Calculated properties

## AgLaSn (space group I4/mmm)
DFT (r2SCAN) results
V/N: 27 Å³/atom

## silicon carbide (space group P-6m2), under 3 GPa
r2SCAN+rVV10 results
V/N: 13 Å³/atom
expt.: SiC (24-layer polytype, R3m) at ambient pressure: volume 10.37 Å³/atom (diffraction)

## copper indium diselenide (space group I-42m)
PET-MAD-S 1.6 (machine-learned potential) results
V/N: 26 Å³/atom
expt.: CuInSe2 (I-42d): volume 24.29 Å³/atom (diffraction)

## calcite CaCO3 (space group R-3c), at 8 GPa
SevenNet-0+D3(BJ) (machine-learned potential) results
V/N: 11 Å³/atom
expt.: CaCO3 (R-3c) at ambient pressure: volume 12.27 Å³/atom (diffraction)

## Mg2ScZn (space group P4mm)
PET-OMat-S (machine-learned potential) results
V/N: 21 Å³/atom

## Zn2Al (space group Cmcm)
DFT (r2SCAN) results
V/N: 16 Å³/atom

## Mo4W5 (space group P-3m1)
TM results
V/N: 16 Å³/atom

## Nb3CoIr2Al6 (space group Cmmm)
OFR2 results
V/N: 15 Å³/atom

## Sn2Ge9Pb (space group P3m1)
optB88-vdW results
V/N: 28 Å³/atom

## LiZnN (space group F-43m), +1% uniaxial strain along [111]
DFT (PBEsol) results
V/N: 10 Å³/atom
expt.: unstrained LiZnN (F-43m): volume 9.67 Å³/atom (diffraction)

## HfTiWCu (space group Imm2)
DFT (PBEsol) results
V/N: 16 Å³/atom

## Sr2YAgS4 (space group P2/m)
r2SCAN+SOC results
V/N: 24 Å³/atom

## Pb2SnBr6 (space group R-3m)
vdW-DF3-opt1 results
V/N: 34 Å³/atom

## CsHF (space group C2/m), +1.5% uniaxial strain along [100]
DFT (r2SCAN) results
V/N: 24 Å³/atom

## NaLuP2O6 (space group R3)
DFT (r2SCAN) results
V/N: 14 Å³/atom

## YCuSn (space group P4/nmm)
DFT (PBEsol) results
V/N: 21 Å³/atom

## Ir3Ga (space group I4/mcm)
DFT (PBEsol) results
V/N: 14 Å³/atom

## In3Te4 (space group R-3m), uniaxially strained by -1.5% along [1-100]
HSE06+D3(BJ) results
V/N: 29 Å³/atom

## Pb5S2Se3 (space group I4/mmm)
DFT (r2SCAN) results
V/N: 28 Å³/atom

## BaPd2Ga (space group R-3m)
HSEsol results
V/N: 23 Å³/atom

## Cs2LiScCl6 (space group Fm-3m)
hybrid DFT (HSE06) results
V/N: 28 Å³/atom
expt.: Cs2LiScCl6 (R-3m): volume 27.66 Å³/atom (diffraction)

## TiWSi2O8 (space group Imm2)
SOGGA results
remark: doubtful
V/N: 9 Å³/atom

## Bi2Se2Te (space group C2/m)
vdW-DF results
V/N: 35 Å³/atom
expt.: Bi2Se2Te (R-3m): volume 29.43 Å³/atom (diffraction)

## NbIr (space group P4/mmm)
N12 results
V/N: 16 Å³/atom
expt.: volume 15.65 Å³/atom (diffraction)